1. Al₂NP (P3m1), uniaxially strained by -2.4% along [11̄00]: PW91 average volume per atom 15 Å^3/atom
2. pyrite-type nickel disulfide, biaxial ε_∥ = +2%, (001) plane: LDA average volume per atom 14 Å^3/atom; vs experiment: unstrained NiS2 (Pa-3): volume 15.24 Å³/atom (135 K, diffraction)